DFT results

| formula | space group | system | expt. | theory | remark | net magnetization [μ_B/atom] |
|---|---|---|---|---|---|---|
| Mg<sub>2</sub>GdAu intermetallic | I4/mmm | - | - | PBEsol+U | - | 0.00 |
| Cr1 O8 Rb1 Se2 | P-3 | - | - | TASK | - | 0.25 |
| Y2FeC | Immm | -0.5% biaxial strain in the (001) plane | - | SOGGA | - | 0.19 |
| MnCo<sub>3</sub> intermetallic | P6<sub>3</sub>/mmc | - | Co0.75Mn0.25 (alloy, Fm-3m): saturation moment per atom = 0.5 μB (magnetisation) | optB88-vdW | - | 1.68 |
| BiNi<sub>2</sub>F<sub>9</sub> (bismuth nickel fluoride) | P321 | - | - | AM05 | - | 0.17 |
| neptunium disilicide | C2/c | (010) in-plane biaxial strain of +3% | - | N12 | - | 0.00 |
| Mn<sub>2</sub>Pd<sub>3</sub>Ni intermetallic | C2/m | -2.4% strain along [010], no Poisson relaxation | - | AM05 | - | 1.52 |
| B1 Fe5 Si2 | I4/mcm | - | - | r²SCAN | - | 1.30 |
| NbCo<sub>4</sub>Ti<sub>5</sub> intermetallic | P4/mmm | external pressure of 6 GPa | - | OFR2 | doubtful | 0.33 |
| MgMnF6 | P312 | - | - | GGA-PBEsol | - | 0.38 |
| CrPd<sub>6</sub>In intermetallic | P4/mmm | +1% axial strain in the [100] direction | - | GAM | - | 0.00 |
| NiZn intermetallic | Pm-3m | at the lattice parameters of NiNb | - | HSE | - | 0.24 |
| Pr<sub>3</sub>Sn intermetallic | Pm-3m | - | - | GGA-PBEsol | - | 2.01 |
| BaVCl6 | R-3 | spins parallel | - | BLYP | - | 0.12 |
| MnRu<sub>2</sub>PtNi<sub>4</sub> intermetallic | P4/mmm | - | - | vdW-DF-cx | - | 0.21 |
| Pt<sub>2</sub>NiAgCo<sub>8</sub> intermetallic | P2/m | - | - | HSE | - | 1.51 |
| U2CoS5 | C2/c | - | - | HISS | - | 0.62 |
| IrMn | P4/mmm | +3.6% shear strain between [110] and [001] | - | GGA-PBEsol | - | 0.00 |
| Ta<sub>5</sub>VPt<sub>2</sub> intermetallic | P-4m2 | opposite spins on successive (001) layers | - | GGA-PBEsol | - | 0.00 |
| MnPd<sub>4</sub>Au intermetallic | P-1 | - | - | r²SCAN | - | 0.00 |
| ErZrBi intermetallic | P4/nmm | - | - | HSE | - | 0.76 |
| BaCrF<sub>6</sub> (barium chromium fluoride) | Fm-3m | ++− spin pattern | - | r²SCAN | doubtful: the cells may be in different spin or electronic states, so their differences needn't come from the stated change | 0.08 |
| Fe<sub>2</sub>NiZnN (iron nickel zinc nitride) | P4/mmm | - | - | WC | - | 0.82 |
| Ca<sub>2</sub>IrInO<sub>6</sub> (calcium iridium indium oxide) | C2/m | - | - | r²SCAN+rVV10 | - | 0.20 |